Computed values

[r²SCAN] BaCa4Cd [#123], -3% biaxial strain in the (001) plane: volume = 40.5 Å³/atom
[MACE-MPA-0 (machine-learned potential)] ZrGeO4 [#65], +0.75% biaxial strain in the (001) plane: volume = 11.6 Å³/atom; vs measured: unstrained ZrGeO4 (I41/a): volume 10.41 Å³/atom (diffraction)